Calculated properties

* Cu (space group Fm-3m), (210) surface, unreconstructed, vicinal to (110): RPBE on rescaled PBEsol geometries (remark: not checked against measurements) E_vac − EF 4.12 eV; vs experimental value: work function = 4.37 eV ((210) face)
* orthorhombic Rh2Si (space group Pnma), (110) surface, outer planes as cut: Rh/Rh/Rh/Si at depths of 0.0/0.2/0.6/0.8 Å, axes: 5.5 × 3.9 × 7.4 Å: r²SCAN+rVV10//rev-vdW-DF2 (remark: not checked against measurements) E_vac − EF 4.65 eV
* tetragonal NbAl3 (space group I4/mmm), (112) surface, axes: 3.8 × 3.8 × 8.6 Å: RPBE//rev-vdW-DF2 (remark: not checked against measurements) E_vac − EF 4.17 eV
* CuAl2 (space group I4/mcm), (101) surface, outer planes as cut: Al/Al/Cu/Al at depths of 0.0/1.2/1.5/1.9 Å, axes: 6.0 × 6.0 × 4.9 Å: rev-vdW-DF2 (remark: not checked against measurements) E_vac − EF 4.16 eV
* In/Ru(0001) surface alloy with 0.25 ML In in the top layer: r²SCAN+rVV10 (remark: the slab's magnetism may be an artefact; the added element's arrangement is assumed) E_vac − EF 4.74 eV
* cubic NiAl (space group Pm-3m), (6 -1 1) free surface, unreconstructed, vicinal to Al-ended (100), second lowest-energy edge termination in PBEsol at midway chemical potentials, whose least coordinated atom is Al with 6 neighbours, stoichiometric: DFT-PBEsol (remark: not checked against measurements) E_vac − EF 3.99 eV
* orthorhombic ZrSi2 (space group Cmcm), (111) surface, outer planes as cut: Si/Si2/Si/Zr at depths of 0.0/0.8/1.6/1.7 Å, axes: 3.7 × 14.8 × 3.7 Å: optB88-vdW//rev-vdW-DF2 (remark: not checked against measurements) E_vac − EF 4.94 eV; vs experimental value: ZrSi2 (Cmcm): work function = 3.95 eV
* NiSi2, (331) surface, fluorite structure, unreconstructed, terrace ending in a whole Si-Ni-Si layer, vicinal to (111), third lowest-energy edge termination in PBEsol at midway chemical potentials, whose least coordinated atom is Si with 4 neighbours, with 1 more Si atom per period than the crystal and its terraces would have: LDA on rescaled PBEsol geometries (remark: not checked against measurements) E_vac − EF 5.08 eV
* hexagonal VSi2 (space group P6_222), (10-13) surface, outer planes as cut: Si/V2/Si/Si2 at depths of 0.0/0.3/0.7/1.0 Å: rev-vdW-DF2 (remark: not checked against measurements) E_vac − EF 4.24 eV; vs experimental value: VSi2 (P6222): work function = 3.2 eV (298 K)
* tetragonal ZrAl3 (space group I4/mmm), (001) surface, outer planes as cut: Al/Zr/Al2/Zr at depths of 0.0/0.1/2.2/4.2 Å, axes: 4.0 × 4.0 × 17.3 Å: RPBE//rev-vdW-DF2 (remark: not checked against measurements) E_vac − EF 4.00 eV; vs experimental value: ZrAl3 (phase not stated): work function = 3.31 eV (1400 K, approximate)
* orthorhombic HfSi (space group Pnma), (001) surface, outer planes as cut: Si/Hf/Hf/Si at depths of 0.0/0.1/1.4/1.5 Å, axes: 6.9 × 3.8 × 5.2 Å: r²SCAN+rVV10//rev-vdW-DF2 (remark: not checked against measurements) E_vac − EF 4.07 eV
* bare Mo(110): PBEsol on r²SCAN+rVV10 geometries E_vac − EF 4.74 eV
* cubic CoSi (space group P2_13), (210) surface, outer planes as cut: Co/Si/Si/Co at depths of 0.0/0.1/0.2/0.3 Å: optB88-vdW//rev-vdW-DF2 (remark: not checked against measurements) E_vac − EF 4.80 eV; vs experimental value: CoSi (P213): work function = 4.87 eV (polycrystal)
* Ir (space group Fm-3m), (354) surface, unreconstructed, vicinal to (111): RPBE on rescaled PBEsol geometries (remark: not checked against measurements) E_vac − EF 5.20 eV; vs experimental value: Ir (fcc (A1), Fm-3m): work function = 5.4 eV
* Mo_ML/W(110) (pseudomorphic): r²SCAN+rVV10 (remark: the added element's arrangement is assumed) E_vac − EF 4.69 eV
* MoSi2 (space group I4/mmm), (211) surface, outer planes as cut: Si/Mo/Si/Si at depths of 0.0/0.5/0.9/1.4 Å, axes: 3.2 × 3.2 × 7.9 Å: r²SCAN+rVV10//rev-vdW-DF2 (remark: not checked against measurements) E_vac − EF 4.59 eV; vs experimental value: MoSi2 (I4/mmm): work function = 4.73 eV
* NiSi (space group Pnma), (110) surface, outer planes as cut: Ni2/Si/Si/Ni at depths of 0.0/0.5/0.9/1.4 Å, axes: 5.2 × 3.4 × 5.6 Å: RPBE//rev-vdW-DF2 (remark: not checked against measurements) E_vac − EF 4.34 eV; vs experimental value: NiSi (Pnma): work function = 4.84 eV
* Rh (space group Fm-3m), (5 -1 1) surface, unreconstructed, vicinal to (100): DFT-PBEsol (remark: not checked against measurements) E_vac − EF 5.02 eV
* tetragonal Mo5Si3 (space group I4/mcm), (100) surface, outer planes as cut: Mo2/Si2/Mo2/Mo2 at depths of 0.0/0.9/1.4/1.9 Å, axes: 9.7 × 9.7 × 4.9 Å: rev-vdW-DF2 (remark: not checked against measurements) E_vac − EF 4.20 eV
* Co (space group P63/mmc), cleavage through a sheet of interstitial H in the (0001) plane, 6.37 H per nm² or 1 per 3 primitive cells of the plane, neutral cell, cut between atomic planes 1.98 Å apart, with H on the relaxed surface after cleaving: DFT-PBEsol E_vac − EF (of the face with H) 5.08 eV
* NbSi2 (space group P6422), (11-21) surface, outer planes as cut: NbSi2/Si/NbSi/Si at depths of 0.0/0.3/0.4/1.8 Å: rev-vdW-DF2 (remark: not checked against measurements) E_vac − EF 4.48 eV; vs experimental value: NbSi2 (P6222): work function = 4.18 eV (298 K)
* cubic Ta (space group Im-3m), (750) surface, non-reconstructed, misoriented from the (110) plane: RPBE on rescaled PBEsol geometries (remark: not checked against measurements) E_vac − EF 4.26 eV; vs experimental value: Ta (bcc (A2), Im-3m): work function = 4.3 eV (photoemission)
* hexagonal Pd2Si (space group P-62m), (10-11) surface, outer planes as cut: Si/Pd/Pd/Pd at depths of 0.0/0.2/0.7/1.0 Å: rev-vdW-DF2 (remark: not checked against measurements) E_vac − EF 4.91 eV; vs experimental value: Pd2Si (P-62m): work function = 5.1 eV (approximate mid-value of reported values)
* cubic CoSi2 (space group Fm-3m), (110) surface: RPBE//rev-vdW-DF2 (remark: not checked against measurements) E_vac − EF 4.81 eV; vs experimental value: CoSi2 (Fm-3m): work function = 4.4 eV (approximate mid-value of reported values)